Q: What does HSE06 give for NaAgV2O4F4 [P2/c]?
A: The calculated widest band gap in the vicinity of the Fermi level is 3.620 eV and the calculated energy gap between occupied and unoccupied states is 3.620 eV.

Task: estimate the LMBJ result for ordered In<sub>0.125</sub>Ga<sub>0.875</sub>N [Pm, No. 6].
Answer: calculated widest band gap in the vicinity of the Fermi level 2.502 eV and calculated energy gap between occupied and unoccupied states 2.502 eV

Q: What does r2SCAN give for neutral antisite Ga on the P sublattice (site 4 of 4) in GaAl<sub>6</sub>P<sub>4</sub>As<sub>3</sub> [R3m, No. 160] (calculated in a cell of 42 atoms) (remark: doubtful: the moment doesn't fit the electron count, so bands are partly filled on this k-mesh)?
A: The calculated widest band gap in the vicinity of the Fermi level is 0.695 eV and the calculated energy gap between occupied and unoccupied states is 0.000 eV.

Q: What does HSE06 give for a Bi-for-Ba substitution (site 3 of 3) in Ba<sub>4</sub>Ta<sub>2</sub>O<sub>9</sub> [P6<sub>3</sub>/m, No. 176] (1 out of 8)?
A: The calculated widest band gap in the vicinity of the Fermi level is 1.931 eV, the calculated energy gap between occupied and unoccupied states is 1.574 eV, the total magnetization of the cell is 1 Bohr magnetons and the maximum spin magnetic moment on a single atom is 0.435 Bohr magnetons.

Q: What does HSE06 give for a B-for-Cu substitution in SrCu<sub>2</sub>O<sub>2</sub> [I4<sub>1</sub>/amd, No. 141] (5% B substitution)?
A: The calculated widest band gap in the vicinity of the Fermi level is 2.356 eV and the calculated energy gap between occupied and unoccupied states is 2.356 eV.
Experimentally, undoped SrCu2O2 (tetragonal, I41/amd) has a band gap of 3.3 eV (direct).

Task: estimate the HSE06 result for a neutral vacant Se site in ordered Cd<sub>0.75</sub>Zn<sub>0.25</sub>S<sub>0.5</sub>Se<sub>0.5</sub> [Amm2, No. 38] (calculated in a cell of 32 atoms).
Answer: calculated widest band gap in the vicinity of the Fermi level 1.032 eV and calculated energy gap between occupied and unoccupied states 0.000 eV

Task: estimate the LDA result for Rb<sub>2</sub>ZnP<sub>2</sub>Se<sub>6</sub> [P-1, No. 2].
Answer: calculated widest band gap in the vicinity of the Fermi level 1.574 eV and calculated energy gap between occupied and unoccupied states 1.574 eV

Task: estimate the PBEsol0 result for a Hf-for-vanadium substitution in trirutile Ta<sub>2</sub>VO<sub>6</sub> (1 out of 4) (remark: not the ground state).
Answer: calculated widest band gap in the vicinity of the Fermi level 1.076 eV, calculated energy gap between occupied and unoccupied states 1.076 eV, total magnetization of the cell 11 Bohr magnetons and maximum spin magnetic moment on a single atom 2.313 Bohr magnetons

Q: What does PBEsol give for a neutral vacant N site (site 3 of 3) in ordered In<sub>0.6</sub>Al<sub>0.4</sub>N [R-3m, No. 166] (calculated in a cell of 40 atoms)?
A: The calculated widest band gap in the vicinity of the Fermi level is 0.869 eV and the calculated energy gap between occupied and unoccupied states is 0.000 eV.
Experiment gives In0.6Al0.4N (alloy, P63mc) an optical gap of 2.3 eV (film, 298 K, apparent gap, high residual carrier concentration, optical transmittance).

Task: estimate the r2SCAN result for a neutral vacant In site in Cs<sub>2</sub>InF<sub>5</sub> [P4/mmm, No. 123] (calculated in a cell of 32 atoms).
Answer: calculated widest band gap in the vicinity of the Fermi level 5.468 eV and calculated energy gap between occupied and unoccupied states 0.219 eV

Q: What does HSE06 give for a neutral B vacancy in HZn2BO4 [P21] (32-atom cell) (remark: doubtful)?
A: The calculated widest band gap in the vicinity of the Fermi level is 2.684 eV.
Experimentally, undoped HZn2BO4 (P21) has a band gap of 5.33 eV (powder, 295 K, diffuse reflectance).

Q: What does HISS give for neutral antisite Co on the La sublattice in Ba<sub>2</sub>La<sub>2</sub>CoTe<sub>2</sub>O<sub>12</sub> [R-3, No. 148] (calculated in a cell of 38 atoms) (remark: doubtful)?
A: The calculated widest band gap in the vicinity of the Fermi level is 1.092 eV.

Q: What does HSE06 give for Pb<sub>3</sub>SnO<sub>6</sub> [R-3, No. 148]?
A: The calculated widest band gap in the vicinity of the Fermi level is 1.678 eV and the calculated energy gap between occupied and unoccupied states is 1.678 eV.

Task: estimate the HSE06 result for an O-for-N substitution in r-BN (1 out of 32).
Answer: calculated widest band gap in the vicinity of the Fermi level 5.044 eV and calculated energy gap between occupied and unoccupied states 0.000 eV
Experimentally, undoped BN (3-layer polytype, R3m) has an optical gap of 5.95 eV (8 K, micro-photoluminescence).

Task: estimate the GW (G₀W₀@r²SCAN) result for a Mn-for-vanadium substitution in CaV<sub>2</sub>O<sub>5</sub> [Pmmn, No. 59] (1 out of 8) (remark: doubtful).
Answer: calculated widest band gap in the vicinity of the Fermi level 1.434 eV

Task: estimate the DSH result for a Bi-for-Sb substitution in SrBeSbH [P3m1, No. 156] (1 out of 9).
Answer: calculated widest band gap in the vicinity of the Fermi level 2.063 eV and calculated energy gap between occupied and unoccupied states 2.063 eV

Q: What does LDA give for Mg substituting for In in rock-salt InN [Fm-3m] (25% Mg)?
A: The calculated widest band gap in the vicinity of the Fermi level is 0.579 eV and the calculated energy gap between occupied and unoccupied states is 0.000 eV.
Experimentally, undoped InN (phase not stated) has a band gap of 0.7 eV (approximate, revised value).

Q: What does DD-PBE0+SOC give for CsCuZnSe<sub>2</sub> [Cmme, No. 67]?
A: The calculated widest band gap in the vicinity of the Fermi level is 3.288 eV and the calculated energy gap between occupied and unoccupied states is 3.288 eV.

Task: estimate the PBEsol result for a neutral vacant S site in K<sub>2</sub>MoO<sub>3</sub>S [C2/m, No. 12] (calculated in a cell of 28 atoms) (remark: doubtful).
Answer: calculated widest band gap in the vicinity of the Fermi level 1.910 eV

Q: What does DD-r²SCANH give for a neutral vacant Sr site (site 1 of 2) in SrBiO<sub>3</sub> [R3, No. 146] (calculated in a cell of 30 atoms) (remark: doubtful: the moment doesn't fit the electron count, so bands are partly filled on this k-mesh)?
A: The calculated widest band gap in the vicinity of the Fermi level is 0.756 eV, the calculated energy gap between occupied and unoccupied states is 0.000 eV, the total magnetization of the cell is 1 Bohr magnetons and the maximum spin magnetic moment on a single atom is 0.123 Bohr magnetons.

Task: estimate the HSE06 result for C substituting for As (site 3 of 6) in In2GaAs3 [Pm] (1 in 12).
Answer: calculated widest band gap in the vicinity of the Fermi level 0.444 eV and calculated energy gap between occupied and unoccupied states 0.000 eV

Task: estimate the r2SCAN result for a neutral O vacancy (next to 2 In and 1 Tl) in K2TlInO4 [P2/m] (32-atom cell).
Answer: calculated widest band gap in the vicinity of the Fermi level 1.527 eV and calculated energy gap between occupied and unoccupied states 1.527 eV

Task: estimate the GW (G₀W₀@r²SCAN) result for MgC<sub>2</sub> [P4<sub>2</sub>/mnm, No. 136].
Answer: calculated widest band gap in the vicinity of the Fermi level 4.475 eV and calculated energy gap between occupied and unoccupied states 4.475 eV

Q: What does HSE06 give for an In-for-Tl substitution in Tl<sub>2</sub>ZrF<sub>6</sub> [P-3m1, No. 164] (1 out of 6)?
A: The calculated widest band gap in the vicinity of the Fermi level is 4.764 eV and the calculated energy gap between occupied and unoccupied states is 4.764 eV.

Q: What does HSE06 give for a neutral Cl vacancy in CsClF2 [Pnnm] (32-atom cell)?
A: The calculated widest band gap in the vicinity of the Fermi level is 5.008 eV, the calculated energy gap between occupied and unoccupied states is 0.049 eV, the total magnetization of the cell is 1 Bohr magnetons and the maximum spin magnetic moment on a single atom is 0.401 Bohr magnetons.

Task: estimate the LC-ωPBE result for a Ge-for-As substitution in KNa<sub>2</sub>AsI<sub>6</sub> [R3, No. 146] (1 out of 4) (remark: doubtful).
Answer: calculated widest band gap in the vicinity of the Fermi level 4.940 eV

Task: estimate the HSE06 result for AgCNS [Pnnm].
Answer: calculated widest band gap in the vicinity of the Fermi level 3.415 eV and calculated energy gap between occupied and unoccupied states 3.415 eV
As measured, AgCNS (C2/c) has a band gap of 3.4 eV (powder, nanostructure, diffuse reflectance).

Q: What does LDA+SOC give for NaPbIrH<sub>6</sub> [F-43m, No. 216]?
A: The calculated widest band gap in the vicinity of the Fermi level is 1.751 eV and the calculated energy gap between occupied and unoccupied states is 1.751 eV.

Task: estimate the HSE06 result for neutral interstitial He in K<sub>2</sub>Pd<sub>3</sub>Se<sub>4</sub> [Fddd, No. 70] (calculated in a cell of 36 atoms).
Answer: calculated widest band gap in the vicinity of the Fermi level 1.537 eV and calculated energy gap between occupied and unoccupied states 1.537 eV

Task: estimate the HISS result for Li6PO5Br [F-43m].
Answer: calculated widest band gap in the vicinity of the Fermi level 7.963 eV and calculated energy gap between occupied and unoccupied states 7.963 eV

Task: estimate the HSE06 result for a neutral vacant S site in Li<sub>3</sub>TaSSe<sub>3</sub> [R3m, No. 160] (calculated in a cell of 32 atoms).
Answer: calculated widest band gap in the vicinity of the Fermi level 2.129 eV and calculated energy gap between occupied and unoccupied states 2.129 eV

Q: What does r2SCAN give for a B-for-Ga substitution (site 2 of 2) in GaAl<sub>2</sub>P<sub>3</sub> [P3m1, No. 156] (1 out of 8)?
A: The calculated widest band gap in the vicinity of the Fermi level is 1.523 eV and the calculated energy gap between occupied and unoccupied states is 1.523 eV.